Simulation summary

Measurements on unstrained GaN (wurtzite, P63mc) find a band gap of 3.5 eV. We ran B3LYP on gallium mononitride (+1.2% uniaxial deformation along [1-100]) and found that its computed smallest direct gap is 3.488 eV.
We ran HSE06 on TaNbAsBi (No. 25) and found that its volume is 20 Å³ per atom.
When CoAu2AgIn (No. 156) is calculated with PBEsol, the volume is 18 Å³ per atom.
We ran optB88-vdW on Ca2Pd3As (No. 166) and found that its density of states within about 0.2 eV of the Fermi level is 0.438 states/eV per atom.
When LiAuSb2 (No. 12) is calculated with TASK, the density of states within about 0.2 eV of the Fermi level is 0.344 states/eV per atom and the mean Fermi velocity is 7.712 10⁵ m/s.
We ran PBEsol on calcium metagermanate perovskite (No. 62) (+1% uniaxial deformation along [001]) and found that its lowest optical phonon at the zone centre (negative if imaginary) is 139.4 cm⁻¹, its mean electronic relative permittivity is 4.577 and its long-wavelength refractive index (mean over directions) is 2.139.
We ran r2SCAN on MoPt2-type WPt2 (-2.25% uniaxial deformation along [100]) and found that its volume is 15 Å³ per atom.
We ran HSE06 on Rb2TaNbO6 (R3m) and found that its computed band gap is 3.4 eV.
We ran PET-OMat-S+D3(BJ) (machine-learned potential) on methane (No. 217) (at 0.5 GPa) and found that its volume is 9 Å³ per atom.
We ran PBEsol on LaCo2Ag (No. 123) and found that its energy of formation is 0.3 eV per atom.
When Pb3GeSn2S2Se4 (No. 38) is calculated with rev-vdW-DF2 (remark: doubtful: the cell and its end members may not have kept one structure), the energy of mixing from Pb2SnSSe2 and Ge2SnSSe2 in the I4mm structure is 4.944 meV/atom.
In the lab, Ba3P2 (phase not stated) shows a formation enthalpy of -118 kcal/mol (298 K). When tribarium diphosphide (No. 164) is calculated with BEEF-vdW, the energy of formation is -1.0 eV per atom.
When Zn2SnGeN4 (No. 82) (-1% uniaxial deformation along [001]) is calculated with r2SCAN, the mean transverse strain is 0.385 %.
When RbLiMg3O4 (No. 8) is calculated with PBEsol, the shear modulus (Hill average) is 46.01 GPa, the Young's modulus (Hill average) is 115.7 GPa, the Poisson's ratio (Hill average) is 0.257, the longitudinal speed of sound in a polycrystal is 6.485 km/s and the transverse speed of sound in a polycrystal is 3.709 km/s.
When HfTiN2O (No. 107) is calculated with MACE-MPA-0 (machine-learned potential), the volume is 16 Å³ per atom.
We ran LDA on CuSnSb (No. 156) and found that its computed band gap is 0.0 eV.